Relaxed structures from a DFT study of Mo on Zn's site in ZnTe (F-43m)

They can include metastable forms and reference structures, such as a clean host or a free molecule. Learned potentials proposed many of the starting structures, and made any amorphous part.

A periodic cell (MoTe27Zn26, charge -3, atomic moments summing to 0.7 μB), relaxed in r2SCAN+rVV10:
54
Lattice="9.1221 0 -9.1221 0 9.1221 -9.1221 9.1221 9.1221 0" pbc="T T T"
Zn 12.152 12.15 -18.158
Zn 15.292 15.282 -18.066
Te 16.94 16.954 -16.854
Te 10.603 10.593 -16.778
Te 13.736 13.708 -16.698
Zn 18.178 15.272 -15.301
Zn 15.263 18.188 -15.304
Zn 12.16 9.222 -15.213
Zn 9.209 12.14 -15.229
Zn 15.248 12.184 -15.166
Zn 12.2 15.226 -15.172
Te 10.664 7.592 -13.698
Te 7.603 10.64 -13.711
Te 16.771 13.712 -13.656
Te 13.699 16.771 -13.665
Te 13.753 10.651 -13.626
Te 10.669 13.7 -13.648
Zn 6.085 6.102 -12.157
Zn 9.151 9.147 -12.19
Zn 18.183 12.106 -12.068
Zn 6.113 12.154 -12.137
Zn 12.206 12.182 -12.134
Zn 9.29 15.27 -12.094
Zn 15.34 9.339 -12.036
Te 13.746 7.593 -10.659
Te 7.587 13.72 -10.665
Te 10.674 4.565 -10.631
Te 7.623 7.623 -10.624
Te 4.537 10.641 -10.646
Te 10.674 10.636 -10.629
Te 13.705 13.709 -10.598
Te 16.994 10.532 -10.37
Te 10.515 16.932 -10.443
Zn 15.294 12.105 -9.187
Zn 9.075 12.188 -9.178
Zn 12.061 15.262 -9.182
Zn 9.155 6.082 -9.1
Zn 6.055 9.147 -9.097
Zn 12.242 9.096 -9.141
Te 7.621 4.562 -7.586
Te 4.547 7.588 -7.589
Te 10.669 7.62 -7.581
Te 7.621 10.635 -7.579
Te 13.701 10.664 -7.61
Te 10.621 13.676 -7.618
Zn 6.102 6.088 -6.055
Zn 12.148 12.167 -6.097
Zn 9.105 9.093 -6.01
Te 4.566 4.537 -4.564
Te 7.588 7.589 -4.508
Te 10.633 10.666 -4.547
Zn 3.084 6.094 -3.029
Zn 12.059 9.073 -2.987
Mo 7.596 7.593 -1.524

A periodic cell (MoTe27Zn26, charge -3, atomic moments summing to 2.4 μB), relaxed in r2SCAN+rVV10:
54
Lattice="9.1221 0 -9.1221 0 9.1221 -9.1221 9.1221 9.1221 0" pbc="T T T"
Zn 12.13 12.127 -18.151
Zn 15.271 15.298 -18.17
Te 10.564 10.546 -16.814
Te 16.896 16.9 -16.783
Te 13.724 13.706 -16.734
Zn 18.178 15.26 -15.257
Zn 15.261 18.19 -15.259
Zn 12.14 9.222 -15.231
Zn 9.225 12.125 -15.247
Zn 15.214 12.189 -15.173
Zn 12.198 15.195 -15.173
Te 10.648 7.598 -13.698
Te 7.606 10.653 -13.704
Te 16.761 13.684 -13.66
Te 13.698 16.739 -13.671
Te 13.738 10.627 -13.635
Te 10.637 13.705 -13.649
Zn 6.093 6.084 -12.158
Zn 9.142 9.148 -12.188
Zn 12.199 12.189 -12.161
Zn 12.158 6.116 -12.127
Zn 18.191 12.107 -12.092
Zn 6.119 12.168 -12.132
Zn 9.209 15.299 -12.096
Zn 12.111 18.189 -12.106
Zn 15.325 9.252 -12.043
Te 10.659 4.541 -10.635
Te 7.622 7.612 -10.626
Te 13.645 7.644 -10.63
Te 10.661 10.649 -10.638
Te 4.549 10.651 -10.644
Te 7.628 13.645 -10.622
Te 13.713 13.681 -10.614
Te 10.592 16.9 -10.468
Te 16.968 10.585 -10.402
Zn 15.275 12.106 -9.18
Zn 12.119 15.255 -9.195
Zn 9.143 6.059 -9.103
Zn 6.06 9.146 -9.104
Zn 12.177 9.123 -9.104
Zn 9.133 12.175 -9.119
Te 7.612 4.541 -7.589
Te 4.55 7.597 -7.598
Te 10.665 7.586 -7.581
Te 7.615 10.647 -7.587
Te 13.699 10.654 -7.593
Te 10.652 13.697 -7.597
Zn 3.058 3.071 -6.07
Zn 6.119 6.115 -6.087
Zn 9.148 9.125 -6.066
Te 7.62 7.642 -4.6
Te 4.584 4.582 -4.54
Te 10.66 10.657 -4.546
Mo 7.743 7.764 -1.387

A periodic cell (MoTe64Zn63, charge +2, atomic moments summing to 1.7 μB), relaxed in r2SCAN+rVV10:
128
Lattice="-12.1628 0 12.1628 0 12.1628 12.1628 -12.1628 12.1628 0" pbc="T T T"
Zn -6.074 6.08 0.02
Zn -3.091 3.098 0.07
Zn -9.061 9.072 0.061
Zn -3.106 0.079 3.105
Zn -6.099 3.066 3.058
Zn -0.068 3.097 3.09
Zn -9.11 6.076 3.054
Zn -3.061 6.103 3.062
Zn -12.105 9.072 3.1
Zn -6.069 9.113 3.061
Zn -9.074 12.114 3.089
Te -4.564 4.565 4.565
Te -7.6 7.601 4.563
Te -10.642 10.647 4.58
Te -13.681 13.685 4.586
Zn -6.081 0.027 6.082
Zn -9.107 3.065 6.066
Zn -3.057 3.065 6.098
Zn -12.144 6.08 6.089
Zn -6.081 6.089 6.082
Zn -0.02 6.08 6.074
Zn -15.197 9.13 6.097
Zn -9.104 9.114 6.093
Zn -3.057 9.114 6.072
Zn -12.16 12.166 6.116
Zn -6.082 12.154 6.081
Zn -9.126 15.203 6.096
Te -7.598 4.565 7.599
Te -10.641 7.607 7.604
Te -4.561 7.601 7.602
Te -13.685 10.643 7.607
Te -7.604 10.646 7.605
Te -16.721 13.685 7.605
Te -10.639 13.688 7.608
Te -13.682 16.724 7.606
Zn -9.057 0.079 9.058
Zn -12.097 3.096 9.074
Zn -6.065 3.066 9.106
Zn -15.199 6.099 9.127
Zn -9.102 6.102 9.102
Zn -3.053 6.076 9.109
Zn -18.229 9.13 9.129
Zn -12.158 9.132 9.126
Zn -6.093 9.114 9.104
Zn -0.057 9.072 9.064
Zn -3.089 12.115 9.074
Zn -15.199 12.172 9.127
Zn -9.126 12.163 9.126
Zn -12.167 15.205 9.127
Zn -6.096 15.204 9.126
Zn -9.125 18.233 9.126
Te -10.644 4.588 10.643
Te -13.686 7.61 10.64
Te -7.604 7.606 10.642
Te -16.718 10.643 10.641
Te -10.642 10.645 10.643
Te -4.58 10.647 10.642
Te -19.739 13.685 10.645
Te -13.683 13.686 10.643
Te -7.607 13.688 10.64
Te -16.719 16.724 10.643
Te -10.64 16.721 10.641
Te -13.68 19.75 10.645
Zn -9.073 3.097 12.093
Zn -6.089 6.079 12.143
Zn -3.102 9.07 12.102
Zn -12.163 6.123 12.163
Zn -15.2 9.132 12.168
Zn -9.126 9.131 12.159
Zn -18.209 12.167 12.166
Zn -12.163 12.169 12.163
Zn -6.116 12.166 12.16
Zn -15.199 15.205 12.159
Zn -9.126 15.204 12.167
Zn -12.162 18.218 12.164
Mo -12.159 24.278 12.168
Te -13.682 4.588 13.683
Te -16.721 7.607 13.685
Te -10.639 7.61 13.687
Te -19.743 10.647 13.685
Te -13.683 10.645 13.684
Te -7.606 10.643 13.686
Te -22.815 13.684 13.671
Te -16.718 13.688 13.687
Te -10.642 13.685 13.684
Te -4.587 13.686 13.683
Te -19.769 16.719 13.693
Te -13.684 16.721 13.686
Te -7.605 16.724 13.684
Te -16.73 19.758 13.69
Te -10.644 19.752 13.682
Te -13.713 22.792 13.707
Zn -9.127 6.099 15.199
Zn -12.167 9.132 15.2
Zn -6.097 9.13 15.198
Zn -15.199 12.163 15.2
Zn -9.127 12.172 15.2
Zn -18.23 15.203 15.2
Zn -12.159 15.205 15.2
Zn -15.2 18.233 15.2
Te -13.684 7.607 16.723
Te -16.72 10.646 16.722
Te -10.64 10.643 16.72
Te -19.767 13.697 16.722
Te -13.685 13.688 16.719
Te -7.604 13.686 16.723
Te -22.795 16.719 16.72
Te -16.727 16.726 16.727
Te -10.642 16.724 16.721
Te -19.765 19.765 16.724
Te -13.69 19.759 16.73
Te -16.728 22.798 16.729
Zn -9.128 9.13 18.229
Zn -12.167 12.166 18.211
Zn -15.2 15.204 18.23
Zn -18.244 18.252 18.245
Te -13.683 10.647 19.748
Te -10.644 13.686 19.741
Te -16.722 13.697 19.766
Te -19.762 16.726 19.762
Te -13.693 16.719 19.77
Te -22.798 19.759 19.759
Te -16.723 19.765 19.766
Te -19.759 22.798 19.761
Te -13.669 13.676 22.824
Te -16.719 16.72 22.796
Te -19.758 19.759 22.799
Te -22.778 22.794 22.78

A periodic cell (MoTe64Zn63), relaxed in r2SCAN+rVV10:
128
Lattice="-12.1628 0 12.1628 0 12.1628 12.1628 -12.1628 12.1628 0" pbc="T T T"
Zn -3.048 3.047 0.004
Zn -6.08 6.08 0.002
Zn -9.109 9.11 0.005
Zn -3.05 0.002 3.049
Zn -6.082 3.042 3.042
Zn -0.005 3.047 3.047
Zn -9.121 6.081 3.042
Zn -3.043 6.081 3.042
Zn -6.082 9.12 3.042
Zn -12.158 9.109 3.054
Zn -9.112 12.157 3.051
Te -4.562 4.559 4.562
Te -7.601 7.598 4.562
Te -10.642 10.639 4.566
Te -13.684 13.681 4.564
Zn -6.081 0.001 6.081
Zn -9.121 3.042 6.081
Zn -3.042 3.041 6.08
Zn -12.161 6.08 6.083
Zn -6.082 6.082 6.082
Zn -0.003 6.08 6.079
Zn -15.204 9.122 6.085
Zn -9.121 9.121 6.082
Zn -3.043 9.12 6.081
Zn -12.164 12.164 6.083
Zn -6.082 12.161 6.081
Zn -9.123 15.204 6.085
Te -7.601 4.559 7.601
Te -10.643 7.6 7.603
Te -4.562 7.598 7.602
Te -13.683 10.64 7.603
Te -7.603 10.64 7.603
Te -16.724 13.68 7.602
Te -10.642 13.681 7.604
Te -13.683 16.72 7.602
Zn -9.113 0.003 9.112
Zn -12.159 3.047 9.116
Zn -6.082 3.042 9.12
Zn -15.204 6.085 9.122
Zn -9.121 6.082 9.12
Zn -3.043 6.08 9.12
Zn -18.241 9.123 9.122
Zn -12.164 9.123 9.122
Zn -6.083 9.12 9.12
Zn -0.006 9.109 9.108
Zn -15.204 12.162 9.122
Zn -9.123 12.164 9.123
Zn -3.052 12.156 9.112
Zn -12.163 15.204 9.122
Zn -6.085 15.204 9.122
Zn -9.123 18.24 9.123
Te -10.642 4.563 10.642
Te -13.683 7.601 10.642
Te -7.603 7.6 10.643
Te -16.723 10.64 10.643
Te -10.643 10.64 10.643
Te -4.567 10.639 10.642
Te -19.761 13.681 10.641
Te -13.683 13.68 10.643
Te -7.603 13.681 10.643
Te -16.724 16.721 10.643
Te -10.643 16.72 10.643
Te -13.684 19.757 10.641
Zn -9.117 3.046 12.158
Zn -12.164 6.084 12.163
Zn -6.084 6.08 12.16
Zn -15.204 9.123 12.162
Zn -9.123 9.122 12.163
Zn -3.054 9.109 12.156
Zn -18.242 12.164 12.162
Zn -12.163 12.164 12.163
Zn -6.084 12.164 12.164
Zn -15.204 15.204 12.163
Zn -9.123 15.203 12.162
Zn -12.163 18.244 12.163
Mo -12.163 24.303 12.162
Te -13.684 4.564 13.684
Te -16.723 7.6 13.683
Te -10.642 7.601 13.684
Te -19.759 10.639 13.684
Te -13.683 10.64 13.683
Te -7.603 10.64 13.684
Te -22.809 13.672 13.681
Te -16.722 13.681 13.684
Te -10.643 13.68 13.684
Te -4.564 13.681 13.684
Te -19.764 16.722 13.685
Te -13.683 16.72 13.683
Te -7.602 16.721 13.683
Te -16.728 19.757 13.686
Te -10.641 19.757 13.684
Te -13.686 22.794 13.686
Zn -9.123 6.085 15.203
Zn -12.163 9.123 15.203
Zn -6.086 9.122 15.203
Zn -15.203 12.164 15.203
Zn -9.123 12.162 15.204
Zn -18.241 15.204 15.203
Zn -12.164 15.203 15.203
Zn -15.203 18.24 15.203
Te -13.683 7.6 16.723
Te -16.723 10.64 16.723
Te -10.643 10.64 16.723
Te -19.763 13.686 16.726
Te -13.683 13.681 16.723
Te -7.601 13.68 16.724
Te -22.803 16.722 16.725
Te -16.725 16.723 16.725
Te -10.643 16.721 16.724
Te -19.764 19.761 16.724
Te -13.687 19.757 16.729
Te -16.728 22.801 16.728
Zn -9.122 9.122 18.24
Zn -12.163 12.164 18.242
Zn -15.204 15.204 18.241
Zn -18.244 18.246 18.244
Te -13.684 10.639 19.759
Te -16.725 13.686 19.763
Te -10.64 13.682 19.761
Te -19.763 16.723 19.764
Te -13.686 16.722 19.764
Te -22.802 19.757 19.76
Te -16.724 19.762 19.765
Te -19.761 22.801 19.761
Te -13.682 13.674 22.807
Te -16.725 16.722 22.802
Te -19.76 19.757 22.802
Te -22.801 22.795 22.801

A periodic cell (MoTe64Zn63, charge -2), relaxed in r2SCAN+rVV10:
128
Lattice="-12.1628 0 12.1628 0 12.1628 12.1628 -12.1628 12.1628 0" pbc="T T T"
Te -10.651 10.648 4.528
Te -13.689 13.676 4.525
Te -4.56 4.559 4.557
Te -7.61 7.609 4.553
Zn -12.17 12.168 6.039
Zn -6.093 6.084 6.07
Zn -9.148 9.148 6.061
Zn -3.031 9.129 6.11
Zn -15.186 15.183 6.058
Te -7.607 4.559 7.604
Te -10.643 7.602 7.603
Te -4.573 7.595 7.59
Te -13.683 10.645 7.596
Te -7.603 10.638 7.602
Te -16.726 13.681 7.599
Te -10.648 13.68 7.594
Te -13.689 16.72 7.596
Zn -9.146 6.063 9.145
Zn -3.039 6.111 9.122
Zn -12.171 9.122 9.118
Zn -6.053 9.131 9.132
Zn -15.21 12.16 9.117
Zn -9.119 12.173 9.116
Zn -18.267 15.184 9.139
Zn -12.158 15.211 9.115
Te -10.647 4.53 10.649
Te -13.682 7.597 10.645
Te -7.606 7.6 10.639
Te -16.73 10.645 10.643
Te -10.645 10.643 10.642
Te -4.532 10.63 10.63
Mo -1.547 10.627 10.621
Te -19.799 13.677 10.638
Te -13.685 13.683 10.641
Te -7.595 13.676 10.65
Te -16.728 16.721 10.635
Te -10.65 16.731 10.648
Te -13.705 19.797 10.617
Zn -6.024 12.147 12.149
Zn -12.184 18.311 12.142
Zn -12.165 6.046 12.163
Zn -6.071 6.096 12.164
Zn -15.208 9.122 12.155
Zn -9.12 9.121 12.169
Zn -18.287 12.167 12.156
Zn -12.164 12.168 12.162
Zn -21.338 15.15 12.248
Zn -15.211 15.211 12.168
Zn -9.121 15.209 12.152
Zn -15.152 21.352 12.323
Te -13.507 22.998 13.547
Te -22.89 13.597 13.595
Te -13.68 4.53 13.68
Te -16.723 7.602 13.681
Te -10.646 7.597 13.68
Te -19.797 10.646 13.674
Te -13.684 10.643 13.681
Te -7.597 10.648 13.679
Te -16.732 13.679 13.678
Te -10.643 13.684 13.683
Te -4.563 13.689 13.68
Te -19.755 16.732 13.68
Te -13.678 16.731 13.676
Te -7.601 16.729 13.678
Te -16.708 19.777 13.694
Te -10.648 19.775 13.68
Zn -2.992 12.11 15.096
Zn -24.241 15.147 15.146
Zn -12.228 21.354 15.103
Zn -15.183 6.063 15.18
Zn -18.265 9.147 15.178
Zn -12.157 9.121 15.206
Zn -6.077 9.134 15.21
Zn -15.209 12.173 15.207
Zn -9.121 12.155 15.205
Zn -21.336 12.255 15.151
Zn -18.253 15.209 15.209
Zn -12.173 15.209 15.205
Zn -6.076 15.201 15.192
Zn -21.282 18.238 15.205
Zn -15.195 18.252 15.215
Zn -9.139 18.26 15.188
Te -13.685 7.6 16.719
Te -16.723 10.637 16.722
Te -10.647 10.648 16.729
Te -19.749 13.675 16.738
Te -13.676 13.676 16.732
Te -7.601 13.682 16.725
Te -22.807 16.728 16.729
Te -16.72 16.723 16.73
Te -10.649 16.729 16.726
Te -19.762 19.765 16.725
Te -13.671 19.788 16.711
Te -16.707 22.821 16.707
Zn -9.114 9.134 18.249
Zn -21.279 15.208 18.235
Zn -18.241 18.25 18.248
Zn -15.209 21.29 18.231
Zn -18.247 24.312 18.244
Zn -12.16 6.092 18.25
Zn -12.176 12.147 18.302
Zn -18.223 12.168 18.265
Zn -15.19 15.213 18.258
Zn -9.135 15.201 18.251
Zn -12.182 18.251 18.25
Te -13.694 10.628 19.793
Te -16.692 13.686 19.796
Te -10.646 13.689 19.765
Te -19.758 16.721 19.769
Te -13.664 16.706 19.793
Te -22.792 19.774 19.775
Te -16.721 19.768 19.769
Te -19.784 22.822 19.784
Zn -9.231 12.113 21.337
Zn -18.23 15.211 21.298
Zn -15.205 18.234 21.284
Zn -21.274 18.251 21.292
Zn -24.167 21.346 21.331
Zn -18.26 21.29 21.281
Zn -15.12 12.338 21.37
Zn -12.224 15.101 21.358
Te -16.697 16.706 22.825
Te -19.78 19.787 22.818
Te -13.462 13.542 23.03
Te -22.945 22.99 22.976
Zn -15.135 15.101 24.267
Zn -18.241 18.251 24.307
Zn -21.388 21.352 24.263

A periodic cell (MoTe64Zn63, charge -1, atomic moments summing to 0.9 μB), relaxed in r2SCAN+rVV10:
128
Lattice="-12.1628 0 12.1628 0 12.1628 12.1628 -12.1628 12.1628 0" pbc="T T T"
Zn -6.083 3.057 3.045
Zn -9.121 6.095 3.044
Te -10.65 10.653 4.528
Te -13.682 13.679 4.531
Te -4.556 4.569 4.566
Te -7.6 7.615 4.564
Zn -12.169 12.166 6.05
Zn -9.121 3.053 6.084
Zn -12.178 6.092 6.09
Zn -6.083 6.093 6.082
Zn -15.206 9.128 6.076
Zn -9.146 9.147 6.064
Zn -3.029 9.133 6.111
Zn -15.191 15.189 6.065
Te -7.599 4.567 7.607
Te -10.643 7.604 7.603
Te -4.559 7.61 7.606
Te -13.682 10.646 7.598
Te -7.598 10.64 7.607
Te -16.725 13.68 7.601
Te -10.646 13.682 7.596
Te -13.688 16.728 7.603
Zn -15.203 6.079 9.123
Zn -9.14 6.072 9.14
Zn -3.032 6.118 9.129
Zn -12.17 9.125 9.12
Zn -6.051 9.138 9.136
Zn -15.206 12.16 9.12
Zn -9.123 12.172 9.118
Zn -18.261 15.189 9.135
Zn -12.159 15.208 9.117
Te -10.643 4.535 10.649
Te -13.681 7.6 10.645
Te -7.598 7.606 10.642
Te -16.728 10.646 10.644
Te -10.643 10.645 10.643
Te -19.795 13.678 10.642
Te -13.683 13.686 10.642
Te -7.601 13.686 10.645
Te -16.72 16.729 10.636
Te -10.643 16.727 10.644
Te -4.549 10.675 10.675
Mo -1.476 10.706 10.693
Te -13.657 19.792 10.659
Zn -18.238 6.092 12.146
Zn -12.165 6.054 12.16
Zn -6.098 6.069 12.162
Zn -15.205 9.124 12.155
Zn -9.124 9.123 12.168
Zn -18.276 12.166 12.157
Zn -12.164 12.169 12.162
Zn -6.072 12.197 12.195
Zn -21.36 15.13 12.243
Zn -15.208 15.209 12.166
Zn -9.12 15.213 12.162
Zn -12.139 18.268 12.186
Zn -15.211 21.306 12.296
Te -22.923 13.553 13.558
Te -13.577 22.929 13.554
Te -13.676 4.535 13.682
Te -16.723 7.604 13.681
Te -10.644 7.597 13.681
Te -13.682 10.645 13.683
Te -7.601 10.644 13.685
Te -19.797 10.651 13.674
Te -16.728 13.682 13.679
Te -10.641 13.685 13.684
Te -4.563 13.704 13.697
Te -19.775 16.708 13.675
Te -13.68 16.728 13.682
Te -7.598 16.735 13.681
Te -16.737 19.746 13.695
Te -10.634 19.77 13.695
Zn -3.007 12.137 15.125
Zn -21.347 12.257 15.139
Zn -24.244 15.124 15.12
Zn -12.207 21.335 15.122
Zn -15.187 6.071 15.185
Zn -18.262 9.146 15.18
Zn -12.158 9.122 15.201
Zn -15.207 12.172 15.203
Zn -9.12 12.165 15.207
Zn -18.255 15.207 15.206
Zn -12.163 15.213 15.206
Zn -21.285 18.229 15.2
Zn -15.197 18.248 15.22
Zn -18.242 21.292 15.213
Te -13.683 7.604 16.726
Te -16.718 10.639 16.727
Te -10.641 10.644 16.725
Te -19.759 13.672 16.725
Te -13.68 13.685 16.725
Te -7.599 13.686 16.728
Te -22.81 16.703 16.705
Te -16.724 16.721 16.728
Te -10.645 16.733 16.729
Te -19.764 19.759 16.721
Te -13.676 19.786 16.711
Te -16.708 22.816 16.708
Zn -12.161 6.061 18.219
Zn -18.238 12.166 18.249
Zn -21.28 15.205 18.23
Zn -18.241 18.249 18.247
Zn -21.271 21.292 18.242
Zn -18.245 24.316 18.247
Zn -12.134 12.192 18.256
Zn -15.193 15.218 18.255
Te -22.784 19.735 19.739
Te -13.65 10.665 19.779
Te -16.709 13.684 19.775
Te -10.634 13.701 19.764
Te -19.757 16.718 19.763
Te -13.669 16.708 19.791
Te -16.722 19.767 19.768
Te -19.785 22.816 19.783
Zn -9.205 12.137 21.322
Zn -15.15 12.324 21.338
Zn -12.2 15.126 21.336
Zn -18.231 15.215 21.294
Zn -21.266 18.245 21.29
Zn -24.191 21.288 21.264
Zn -18.251 21.292 21.282
Te -16.698 16.707 22.82
Te -19.779 19.787 22.813
Te -22.941 22.913 22.9
Te -13.508 13.563 22.983
Zn -15.154 15.126 24.29
Zn -21.37 21.333 24.286

A periodic cell (MoTe64Zn63, charge +1, atomic moments summing to 2.5 μB), relaxed in r2SCAN+rVV10:
128
Lattice="-12.1628 0 12.1628 0 12.1628 12.1628 -12.1628 12.1628 0" pbc="T T T"
Zn -6.086 6.085 0.009
Zn -9.102 9.118 0.031
Zn -6.088 3.049 3.045
Zn -9.118 6.08 3.045
Zn -3.036 6.061 3.035
Zn -6.06 9.093 3.048
Zn -3.063 0.039 3.064
Zn -12.132 9.117 3.062
Zn -12.173 15.213 3.072
Zn -9.006 12.09 3.158
Te -4.559 4.556 4.559
Te -7.599 7.593 4.564
Te -10.633 10.628 4.592
Te -13.678 13.678 4.575
Zn -6.081 0.019 6.081
Zn -9.117 3.049 6.074
Zn -3.047 3.05 6.088
Zn -12.155 6.085 6.076
Zn -6.082 6.073 6.081
Zn -0.009 6.086 6.087
Zn -15.199 9.127 6.087
Zn -9.114 9.093 6.104
Zn -3.049 9.092 6.058
Zn -6.08 12.136 6.082
Zn -12.158 12.162 6.103
Zn -9.123 15.205 6.094
Te -7.603 4.556 7.604
Te -10.646 7.586 7.617
Te -4.563 7.593 7.6
Te -13.683 10.639 7.605
Te -7.606 10.633 7.608
Te -16.721 13.682 7.606
Te -10.642 13.685 7.606
Te -13.684 16.723 7.604
Zn -3.155 12.091 9.007
Zn -9.1 0.039 9.098
Zn -6.076 3.05 9.116
Zn -15.202 6.09 9.123
Zn -9.128 6.061 9.127
Zn -3.045 6.081 9.118
Zn -18.238 9.127 9.127
Zn -12.162 9.123 9.126
Zn -6.104 9.092 9.114
Zn -0.031 9.119 9.103
Zn -15.2 12.165 9.126
Zn -9.124 12.162 9.124
Zn -12.164 15.206 9.126
Zn -6.094 15.206 9.123
Zn -9.126 18.246 9.128
Te -13.682 7.599 10.644
Te -7.616 7.585 10.647
Te -16.721 10.639 10.643
Te -10.642 10.64 10.643
Te -4.59 10.628 10.634
Te -19.754 13.679 10.647
Te -13.683 13.683 10.643
Te -7.605 13.685 10.643
Te -16.721 16.723 10.642
Te -10.642 16.726 10.643
Te -13.681 19.764 10.644
Te -10.656 4.534 10.656
Zn -3.059 9.119 12.131
Mo -12.163 0.143 12.163
Zn -12.163 6.092 12.163
Zn -6.076 6.086 12.154
Zn -15.2 9.123 12.164
Zn -9.126 9.123 12.162
Zn -18.224 12.163 12.167
Zn -12.163 12.165 12.163
Zn -6.102 12.162 12.158
Zn -21.257 15.212 12.153
Zn -15.2 15.206 12.161
Zn -9.126 15.206 12.164
Zn -3.071 15.211 12.171
Zn -12.163 18.237 12.163
Te -13.669 4.533 13.67
Te -16.71 7.586 13.68
Te -10.643 7.599 13.683
Te -19.734 10.629 13.692
Te -13.682 10.64 13.683
Te -7.604 10.639 13.683
Te -16.72 13.685 13.683
Te -10.642 13.683 13.684
Te -4.571 13.678 13.678
Te -19.76 16.726 13.688
Te -13.683 16.726 13.684
Te -7.603 16.723 13.685
Te -16.718 19.773 13.682
Te -10.643 19.764 13.683
Te -13.664 22.823 13.669
Te -22.679 13.644 13.811
Zn -9.123 6.091 15.202
Zn -12.164 9.123 15.199
Zn -6.088 9.128 15.199
Zn -15.201 12.162 15.201
Zn -9.125 12.164 15.2
Zn -18.232 15.206 15.203
Zn -12.161 15.206 15.2
Zn -15.198 18.246 15.199
Te -13.679 7.585 16.709
Te -16.718 10.633 16.719
Te -10.642 10.639 16.721
Te -13.683 13.685 16.721
Te -7.604 13.682 16.721
Te -22.8 16.727 16.729
Te -16.721 16.734 16.722
Te -10.641 16.723 16.722
Te -19.764 19.768 16.724
Te -13.681 19.771 16.72
Te -16.721 22.806 16.723
Te -19.726 13.698 16.762
Zn -9.127 9.128 18.238
Zn -12.169 12.161 18.223
Zn -15.203 15.205 18.232
Zn -18.244 18.253 18.245
Te -13.692 10.628 19.735
Te -16.759 13.698 19.729
Te -10.647 13.678 19.752
Te -19.766 16.734 19.767
Te -13.688 16.727 19.76
Te -22.806 19.773 19.771
Te -16.722 19.769 19.766
Te -19.765 22.806 19.767
Zn -12.153 15.214 21.251
Te -13.807 13.651 22.677
Te -16.728 16.726 22.801
Te -19.769 19.772 22.808
Te -22.82 22.824 22.823

A periodic cell (MoTe27Zn26, charge -1, atomic moments summing to 0.7 μB), relaxed in r2SCAN+rVV10:
54
Lattice="9.1221 0 -9.1221 0 9.1221 -9.1221 9.1221 9.1221 0" pbc="T T T"
Zn 12.184 12.17 -18.223
Zn 15.242 15.242 -18.23
Te 16.795 16.776 -16.807
Te 13.704 13.708 -16.738
Te 10.751 10.665 -16.623
Zn 9.155 12.172 -15.191
Zn 15.215 12.191 -15.216
Zn 18.22 15.245 -15.247
Zn 15.248 18.205 -15.249
Te 10.645 7.591 -13.689
Te 7.602 10.64 -13.699
Te 13.694 10.671 -13.695
Te 10.655 13.708 -13.684
Te 16.736 13.703 -13.702
Te 13.693 16.753 -13.692
Zn 6.084 6.095 -12.178
Zn 12.154 6.079 -12.155
Zn 9.133 9.139 -12.18
Zn 6.089 12.164 -12.164
Zn 12.176 12.189 -12.175
Zn 18.213 12.152 -12.179
Zn 9.155 15.238 -12.151
Zn 12.134 18.203 -12.137
Te 13.685 7.593 -10.65
Te 4.554 10.637 -10.653
Te 10.651 10.649 -10.654
Te 16.662 10.618 -10.724
Te 7.605 13.691 -10.657
Te 10.638 4.533 -10.647
Te 7.609 7.603 -10.649
Te 13.685 13.7 -10.646
Te 10.574 16.771 -10.594
Zn 15.207 12.151 -9.169
Zn 12.136 15.242 -9.167
Mo 9.155 0.165 -9.111
Zn 9.129 6.077 -9.128
Zn 6.079 9.136 -9.127
Zn 12.181 9.139 -9.132
Zn 9.132 12.191 -9.132
Te 7.61 4.532 -7.618
Te 4.565 7.59 -7.613
Te 10.646 7.603 -7.611
Te 7.608 10.646 -7.611
Te 13.697 10.641 -7.605
Te 10.651 13.693 -7.607
Zn 6.101 6.081 -6.104
Zn 12.184 6.1 -6.087
Zn 9.127 9.135 -6.077
Zn 12.166 12.167 -6.091
Zn 3.094 9.103 -6.038
Te 4.565 4.559 -4.568
Te 7.603 7.593 -4.57
Te 10.651 10.639 -4.56
Zn 6.044 9.116 -3.088

A periodic cell (MoTe27Zn26, charge +1, atomic moments summing to 2.6 μB), relaxed in r2SCAN+rVV10 with forces of up to 0.21 eV/Å left:
54
Lattice="9.1221 0 -9.1221 0 9.1221 -9.1221 9.1221 9.1221 0" pbc="T T T"
Zn 12.068 12.068 -18.171
Zn 15.115 15.138 -18.033
Te 10.488 10.47 -16.889
Te 13.62 13.596 -16.674
Te 16.733 16.741 -16.748
Zn 12.083 9.211 -15.289
Zn 9.202 12.064 -15.308
Zn 15.254 12.186 -15.173
Zn 12.188 15.235 -15.186
Te 10.697 13.596 -13.756
Te 10.675 7.638 -13.669
Te 7.638 10.676 -13.663
Te 13.642 10.674 -13.734
Te 16.747 13.695 -13.655
Te 13.704 16.731 -13.666
Zn 9.344 15.139 -12.255
Zn 12.184 6.106 -12.161
Zn 9.129 9.131 -12.153
Zn 15.186 9.37 -12.186
Zn 6.108 6.104 -12.14
Zn 12.199 12.184 -12.124
Te 10.687 4.579 -10.606
Te 7.622 7.611 -10.627
Te 13.781 7.634 -10.604
Te 4.587 10.676 -10.612
Te 10.654 10.651 -10.637
Te 13.713 13.693 -10.624
Te 7.644 13.776 -10.607
Te 10.625 16.745 -10.634
Te 16.829 10.591 -10.541
Zn 6.099 3.064 -9.065
Zn 3.067 6.096 -9.076
Zn 9.131 6.092 -9.116
Zn 6.096 9.131 -9.12
Zn 12.171 9.177 -9.073
Zn 9.176 12.179 -9.073
Te 7.641 4.576 -7.562
Te 4.58 7.637 -7.574
Te 10.656 7.603 -7.591
Te 7.613 10.649 -7.595
Te 13.688 10.671 -7.572
Te 10.671 13.696 -7.576
Zn 3.069 3.086 -6.056
Zn 0.05 6.097 -6.058
Zn 6.088 6.103 -6.065
Zn 9.176 9.175 -6.075
Zn 6.082 0.071 -6.047
Te 10.676 10.672 -4.559
Te 4.583 4.59 -4.542
Te 7.646 7.631 -4.467
Zn 3.078 0.071 -3.044
Zn 0.062 3.066 -3.025
Zn 6.087 3.077 -3.041
Mo 7.794 7.748 -1.333
